{"compound": "AlGa4Sb2As3", "space_group": "R3m, #160", "method": "hybrid DFT (HSE06)", "remark": "doubtful: it includes the strain energy of another functional's geometry", "ΔHf [eV per atom]": -0.35}
{"compound": "GeSi2", "space_group": "P-3m1, #164", "system": "+3% biaxial (0001) strain at constant perpendicular cell length", "method": "hybrid DFT (HSE06)", "calculated band gap [eV]": 1.04}
{"compound": "Nb4B2SnGe", "space_group": "P-6m2", "method": "DFT (LDA)", "N(E) within ~0.2 eV of EF [states/eV per atom]": 0.507}
{"compound": "Y6P3TeS2", "space_group": "C2/m", "method": "hybrid DFT (HSE06)", "volume [Å³/atom]": 23.2}
{"compound": "MnP-type NiSi", "space_group": "Pnma, #62", "system": "uniaxial [001] strain of -3%", "observed": "unstrained NiSi (Pnma): resistivity 14 μΩ cm", "method": "DFT (r2SCAN)", "bulk resistivity at room temperature [μΩ·cm]": 8.5}
{"compound": "CuZn2", "space_group": "P4/nmm, #129", "system": "(001) biaxial strain, ε = -1.2%", "method": "PET-OMat-S (machine-learned potential)", "lowest ω_opt(Γ) (< 0 if imaginary) [1/cm]": 62.00}
{"compound": "NbW2Au3", "space_group": "P4/mmm", "method": "vdW-DF3-opt2", "ΔHf [eV per atom]": 0.23}
{"compound": "In2ZnCu2Se2S3", "space_group": "Cm, #8", "method": "SevenNet-0 (machine-learned potential)", "volume [Å³/atom]": 22.8}
{"compound": "rhombohedral BiBaO3", "space_group": "R-3, #148", "system": "(11-20) biaxial strain, ε = +2.25%", "method": "PET-MAD-S 1.6 (machine-learned potential)", "remark": "doubtful: the cells may differ in a second way, such as a distortion that only some of them made, so their differences needn't come from the stated change", "energy relative to the unstrained structure [meV atom⁻¹]": 6.054}
{"compound": "Mg2Hg2Se3Te", "space_group": "P-4m2, #115", "method": "DFT (PBEsol)", "volume [Å³/atom]": 28.8}
{"compound": "TiTa3N4", "space_group": "P-6m2", "system": "on the lattice of TiMo3N4", "method": "DFT (PBEsol)", "bulk resistivity at room temperature [μΩ·cm]": 28.2}
{"compound": "Na7TaO6", "space_group": "R3", "method": "r2SCAN+D3(BJ)-ATM", "ε(0)": 10.7}
{"compound": "ZnAu2SiO4", "space_group": "I-4, #82", "method": "r2SCAN+D3(BJ)", "N(E) within ~0.2 eV of EF [states/eV per atom]": 0.402}
{"compound": "Ba2AgAu", "space_group": "P3m1", "method": "MACE-MPA-0 (machine-learned potential)", "isotropic shear modulus μ (Hill approximation) [GPa]": 5.07, "E_VRH [GPa]": 13.22, "elastic stiffness c11 [GPa]": 19.23, "elastic stiffness c12 [GPa]": 6.25, "elastic stiffness c13 [GPa]": 8.55, "elastic stiffness c33 [GPa]": 16.22}
{"compound": "FeIr3", "space_group": "P4/mmm", "system": "+2.25% biaxial strain in the (001) plane", "method": "BEEF-vdW", "N(E) within ~0.4 eV of EF [states/eV per atom]": 1.133, "max. atomic spin moment ms [μB]": 2.811, "energy relative to the unstrained structure [meV atom⁻¹]": 17.87, "mean in-plane stress (negative in compression) [GPa]": 8.636}
{"compound": "Mg2Ca2PAsI2", "space_group": "P2/m, #10", "method": "hybrid DFT (HSE06)", "hole effective mass (harmonic mean over directions) [m_0]": 0.414, "isotropic shear modulus μ (Hill approximation) [GPa]": 23.35, "E_VRH [GPa]": 57.30, "highest Gamma-point phonon wavenumber of the calculated cell [1/cm]": 332.8, "polycrystalline Poisson's ratio ν (Hill average)": 0.227, "vL (polycrystal) [km/s]": 4.284}
{"compound": "Nb2AuC", "space_group": "R-3m", "method": "hybrid DFT (HSE06)", "ΔHf [eV per atom]": -0.51}
{"compound": "RhZr3", "space_group": "Pm-3n, #223", "method": "TM", "N(E) within ~0.2 eV of EF [states/eV per atom]": 1.306}
{"compound": "Zn3Mg2S4Te", "space_group": "R3m, #160", "method": "hybrid DFT (HSE06)", "volume [Å³/atom]": 22.8}
{"compound": "Sn2Co", "space_group": "I4/mcm, #140", "method": "hybrid DFT (HSE06)", "ΔHf [eV per atom]": 0.17}
{"compound": "Cd3Zn3S2Se4", "space_group": "P3m1", "system": "-1.6% uniaxial strain along [1-100]", "method": "hybrid DFT (HSE06)", "lowest ω_opt(Γ) (< 0 if imaginary) [1/cm]": 25.58}
{"compound": "fluorite CaF2", "system": "+3% biaxial (110) strain at constant perpendicular cell length", "observed": "unstrained CaF2 (Fm-3m): band gap 12.0 eV", "method": "revPBE0", "calculated band gap [eV]": 10.06}
{"compound": "Pt3S", "space_group": "Cmcm", "method": "DFT (PBEsol)", "ΔHf [eV per atom]": 0.00}
{"compound": "AlTa", "space_group": "P2_1/m, #11", "observed": "AlTa (phase not stated): formation enthalpy -19.2 kcal/mol (298 K)", "method": "DFT (PBEsol)", "ΔHf [eV per atom]": -0.22}